Calculated properties

Compound & Symmetry & Case & Functional & Remark & Highest zone-center phonon [cm⁻¹] & observed \\
\hline
ordered Mg$_{0.4}$Zn$_{0.6}$S$_{0.8}$Se$_{0.2}$ & I$\bar{4}$m2 & - & PET-OMat-S (machine-learned potential) & without LO-TO splitting & 386 & - \\
WAl3 & I4/mmm & - & PBEsol & without LO-TO splitting & 374 & - \\
Cr$_2$Rh$_5$Pt & I4/mmm & - & PET-OMat-S (machine-learned potential) & without LO-TO splitting & 260 & - \\
Ca$_2$SeF$_2$ & P$\bar{3}$m1 & - & LDA & without LO-TO splitting & 322 & - \\
NbCo$_3$Si$_4$ & R3 & - & GFN1-xTB (tight binding) & without LO-TO splitting & 425 & - \\
In4SeS4 & C2/m & - & PET-MAD-S 1.6 (machine-learned potential) & without LO-TO splitting & 256 & - \\
Pb$_2$HgS$_2$Te & Cm & - & PBEsol & without LO-TO splitting & 247 & - \\
CsBiS$_2$ & R3m & - & HSE06 & without LO-TO splitting & 253 & - \\
SrY$_3$Mg$_4$ & P4/mmm & - & PBEsol & without LO-TO splitting & 216 & - \\
FeRh$_3$Al$_2$ & P4/mmm & - & PET-OMat-S (machine-learned potential) & without LO-TO splitting & 362 & - \\
ordered Mg$_{0.25}$Cd$_{0.75}$S$_{0.25}$Te$_{0.75}$ & R3m & - & PBEsol & without LO-TO splitting & 282 & - \\
nickel titanium oxide & R3 & - & rigid-ion Morse (force field) & without LO-TO splitting & 803 & NiTiO3 (R-3): highest zone-centre phonon = 705 cm⁻¹ (powder, Raman spectroscopy) \\
Y$_4$CuSeS$_2$ & P2/m & - & MACE-MPA-0 (machine-learned potential) & without LO-TO splitting & 245 & - \\
C$_2$H$_2$N$_2$S & Pnma & external pressure of 8 GPa & HSE06+D3(BJ) & without LO-TO splitting & 3608 & - \\
ordered Sr$_{0.25}$Ca$_{0.75}$O$_3$ & C2 & - & SevenNet-l3i5 (machine-learned potential) & without LO-TO splitting & 876 & - \\
B2 AgMg & Pm$\bar{3}$m & - & r²SCAN & without LO-TO splitting & 206 & - \\
Fe$_5$CoPd$_6$ & Immm & - & EAM (force field) & without LO-TO splitting & 246 & - \\
B1 Br4 Na1 & Cmcm, No. 63 & - & PBEsol & without LO-TO splitting & 596 & - \\
nickel disilicide & Fm$\bar{3}$m & +1.5% (001) biaxial strain, out-of-plane dimension fixed & r²SCAN & without LO-TO splitting & 324 & - \\
Zn$_4$Hg$_3$Se$_3$Te$_4$ & R3m & - & PET-OMAD-S (machine-learned potential) & without LO-TO splitting & 215 & - \\
Cr$_2$Ni$_3$Ir$_3$ & Fmmm & - & PET-OMat-S (machine-learned potential) & without LO-TO splitting & 260 & - \\
BaPbRuGe$_2$ & I4mm & - & HSE06 & without LO-TO splitting & 225 & - \\
In$_5$Sb$_3$S$_3$ & Pmm2 & - & PET-OMAD-S (machine-learned potential) & without LO-TO splitting & 356 & - \\
BN & F-43m & -2% biaxial strain in the (111) plane & PBEsol & without LO-TO splitting & 1115 & unstrained BN (zinc blende, F-43m): highest zone-centre phonon = 1055 cm⁻¹ (UV Raman) \\
Ni$_3$IrPt$_4$ & I4/mmm & - & SevenNet-l3i5 (machine-learned potential) & without LO-TO splitting & 234 & - \\
CuAg3C4N4S4 & P1 & - & PET-OMAD-S (machine-learned potential) & without LO-TO splitting & 2148 & - \\
Re4FeAl5 & P4/mmm & - & PET-OMat-S (machine-learned potential) & without LO-TO splitting & 341 & - \\
ordered Mg$_{0.2}$Cd$_{0.4}$Zn$_{0.4}$O & I$\bar{4}$m2 & - & MACE-MPA-0 (machine-learned potential) & without LO-TO splitting & 519 & - \\
La2V2C3 & C2/m & - & SevenNet-l3i5 (machine-learned potential) & without LO-TO splitting & 613 & - \\
K$_3$O$_4$F & I4/mmm & - & SevenNet-0 (machine-learned potential) & without LO-TO splitting & 1199 & - \\
V$_4$WC$_4$P & R$\bar{3}$m & - & HSE06 & without LO-TO splitting & 716 & - \\
BaAgNaSe$_2$ & Cmme & - & HSE12+SOC & without LO-TO splitting & 323 & - \\